At the PBE0@PBE level, a (100)-oriented surface of tetragonal zirconium(IV) oxide (9.0 Å film) shows a theoretical band gap of 5.62 eV. As measured, bulk ZrO2 (tetragonal, P42/nmc) has a band gap of 5.8 eV.
At the PBE+D3(BJ) level, a sheet of BiSb3Se3Te3 in Cm, monoclinic (1 layer) shows a theoretical band gap of 0.67 eV.
According to rev-vdW-DF2, a sheet of SnCdSSe in R3m, rhombohedral (3 layers) has a theoretical band gap of 0.57 eV.
At the r²SCAN+rVV10 level, the (10-10) surface of hcp Sc in P63/mmc (17.2 Å film) shows a theoretical band gap of 0.00 eV. In experiments on bulk Sc (P63/mmc), the band gap is 0 eV (a metal, no gap).
At the r2SCAN meta-GGA level, a (111)-oriented surface of Pd (palladium) in Fm-3m, cubic (11.4 Å film) shows a theoretical band gap of 0.00 eV. When bulk Pd (Fm-3m) is measured, the band gap is 0 eV (a metal, no gap).
According to HSE06@PBE, a (100)-oriented surface of Mg5Zn2O7 in C2/m, monoclinic (9.4 Å film) has a theoretical band gap of 3.77 eV.
According to HSEsol, a (11-20)-oriented surface of Cd2HgSeTe2 in P3m1, trigonal (4.5 Å film) has a theoretical band gap of 2.44 eV.
According to optB86b-vdW, ThNi2P2 in P4/nmm has a theoretical band gap of 0.00 eV.
At the HSE06+D3(BJ) level, a sheet of GaTe shows a theoretical band gap of 2.12 eV.
According to HSE06@PBE, a sheet of ordered In0.5Ga0.5Se in R3m, rhombohedral (2 layers) has a theoretical band gap of 1.65 eV.
At the PBEsol0 level, a (11-20)-oriented surface of NaCrSe2 in R-3m, rhombohedral (7.4 Å film) shows a theoretical band gap of 1.68 eV.
According to DFT (PBEsol), a (010)-oriented surface of GaAl2Sb3 in Imm2, orthorhombic (19.6 Å film) has a theoretical band gap of 0.58 eV.
At the RPBE level, monoclinic hafnium(IV) oxide in P21/c, monoclinic shows a theoretical band gap of 4.09 eV. Experiment gives HfO2 (P21/c) a band gap of 5.7 eV (monoclinic).
According to LDA (VWN), a (0001)-oriented surface of A-type lanthanum sesquioxide (6.0 Å film) has a theoretical band gap of 3.90 eV. In the lab, bulk La2O3 (P-3m1) shows a band gap of 6.0 eV.
According to HSE06@PBE, InAl2N3 in R3 has a theoretical band gap of 2.98 eV.
At the HSE06 hybrid DFT level, a (11-20)-oriented surface of ordered Mg0.5Zn0.5Se in R3m, rhombohedral (8.2 Å film) shows a theoretical band gap of 3.32 eV.